First-principles data

crystal, symmetry, system, functional, remark, result, experimental value
GaAl4N5, C2/m, -, GGA-PBE, -, incompressibility 244 GPa, -
1T-Sc₂CCl₂, -, -, r2SCAN+rVV10, -, lattice parameter a 3.427 Å; cell length c 8.863 Å; ρ 3.183 g cm⁻³; average distance from each atom to its closest neighbor 2.431 Å; mean interlayer spacing ⟨d⟩ 8.864 Å, "a = 3.4, c = 8.858 Å (Ta2S2C type, X-ray diffraction)"
trigonal CSi₃, P3m1, "(112̄0) facet, 6.8 Å thick", RPBE, -, electron affinity χ 4.42 eV, -
trigonal ZnSnAs₂, P3m1, "(112̄0) facet, 4.2 Å thick", GGA-PBE, -, electron affinity χ 4.00 eV, -
rhombohedral Mg₄CdS₅, R3m, "(112̄0) facet, 6.1 Å thick", GGA-PBE, -, computed electronic band gap 2.65 eV, -
rhombohedral SbAs, R3m, -, GGA-PBE, -, ρ 6.094 g cm⁻³; average distance from each atom to its closest neighbor 2.757 Å; average distance d_avg from Sb to the 3 nearest atoms 2.757 Å; average distance d_avg from As to the 3 nearest atoms 2.757 Å, "SbAs (hexagonal, R-3m): density 6 g/cm³ (298 K)"
ramsdellite MnO₂, -, -, LDA, not the ground state, lattice parameter a 8.824 Å; unit-cell parameter b 2.807 Å; cell length c 4.569 Å; ρ 5.103 g cm⁻³; average distance from each atom to its closest neighbor 1.862 Å; shortest nearest-neighbor distance 1.857 Å, "a = 9.323, b = 2.848, c = 4.453 Å (diffraction, on the paper's own axes), density 4.874 g/cm³ (ramsdellite, from unit cell)"
tetragonal MgCd₄Se₅, I4̄m2, -, MACE-MPA-0 (machine-learned potential), -, incompressibility 40 GPa, -
Pb2SeS, P4/mmm, -, LDA, doubtful: it includes the strain energy of another functional's geometry, formation energy -0.53 eV/atom, -
cubic GaAs, -, -, MACE-MPA-0 (machine-learned potential), -, cell volume per atom 23.6 Å^3/atom, volume 22.59 Å³/atom (diffraction)
tetragonal In₂PSb, P4̄m2, "neutral In-on-Sb antisite (InSb), supercell size: 32 atoms, reference: pure elements", r²SCAN, doubtful: it includes the strain energy of another functional's geometry, formation enthalpy 1.65 eV, -
WMoS₄, -, "neutral S-on-Mo antisite (SMo) in a sheet, 36 atoms per supercell", GGA-PBE, -, geometric thickness (center to center of the outermost atoms) 3.159 Å; mean outward NN displacement Δr around the defect 0.067 Å; maximum host-atom displacement Δr_max 0.106 Å, -
In5Ga3Te2Se2S4, P3m1, -, PET-OMAD-S+D3(BJ) (machine-learned potential), doubtful: the cell and its end members may not have kept one structure, mixing energy relative to In₄TeSeS₂ and Ga₄TeSeS₂ in the P3m1 structure 15.86 meV/atom, -
HfTiO4, Pmc21, "Ta substituting for Hf, 1 in 4", r²SCAN, -, lattice parameter a 3.901 Å; cell length c 6.153 Å; mean dopant-site bond length (CN = 5) 1.919 Å; ΔV_atom/V_atom -0.032 %, -
rhombohedral MgHgSeTe, R3m, -, GGA-PBEsol, -, minimum optical phonon frequency ω_min at the Γ point (imaginary modes negative) 20.20 1/cm, -
LiRuGa₂, -, "(110) thin film, film thickness ~11 Å", SCAN, -, work function φ 4.31 eV, -
fluorite-type CoSi₂, -, "(111) facet, 15.3 Å thick", GGA-PBE, -, density of states within about 0.2 eV of the Fermi energy 0.470 states/eV per atom, -
orthorhombic ZrTiH₂, Pmmm, "neutral Ti self-interstitial (Tiᵢ), 32 atoms per supercell", GGA-PBE, -, density of states within about 0.4 eV of the Fermi energy 0.644 states/eV per atom, -
SnSi2CGe2, P1, "N substituting for C (3-fold site), 1 in 6", r²SCAN, -, density of states within about 0.4 eV of the Fermi energy 0.118 states/eV per atom, -
rhombohedral CuInPI, R3m, "(112̄0) facet, 14.5 Å thick", HSE06+D4, -, electron affinity χ 3.66 eV, -
CdZnTe2, P-4m2, -, RPBE, -, direction-averaged hole mass mh (harmonic mean) 0.166 m0, -
Ag, -, "(0001) thin film, ~7 Å thick, outermost Ag replaced by Cu", r²SCAN, -, density of states within about 0.2 eV of the Fermi energy 0.342 states/eV per atom, -
GeCrTe3, R-3, "sheet, 1 layer", rev-vdW-DF2, doubtful: the gap is so narrow that the bands may be inverted, direction-averaged hole mass mh (harmonic mean) 0.181 m0, -
orthorhombic Pt₂CoNi₅, Immm, -, EAM (force field), -, cell volume per atom 11.5 Å^3/atom, -
monoclinic In₄Te₂SeS, Pm, "isolated sheet, 1L nanosheet", LDA, -, me* 0.19 m0, -
orthorhombic Al₅PAs₃Sb, Imm2, "(010) facet, 6.1 Å thick", r²SCAN, doubtful: the cell's symmetry or starting geometry may have kept it from a lower structure, electron affinity χ 5.05 eV, -
rhombohedral Ga₂TeSe, R3m, "isolated sheet, 4 layers thick", HSE06@PBE, -, computed electronic band gap 0.86 eV, "GaTe0.5Se0.5 (alloy, monoclinic, C2/m): band gap 1.8 eV (nanostructure, photoluminescence)"
rhombohedral BeSiCTe, R3m, -, LDA, -, density of states within about 0.2 eV of the Fermi energy 0.197 states/eV per atom; mean Fermi velocity ⟨vF⟩ 6.167 10⁵ m/s, -
tetragonal NaAgSc₂Te₂Se₂, P4/mmm, -, LDA, -, formation energy -1.04 eV/atom, -
trigonal MgCdTe₂, P3m1, "(112̄0) facet, 9.2 Å thick", PBE0@PBE, -, computed electronic band gap 3.52 eV, -
trigonal MgBrI, P3m1, "isolated sheet, 1L nanosheet", PBE+D3(BJ), doubtful, ionization potential 6.17 eV, -
cubic TiTe₂, Fd3̄m, -, GGA-PBEsol, -, computed electronic band gap 0.00 eV, "TiTe2 (P-3m1): band gap 0 eV (metallic, no gap)"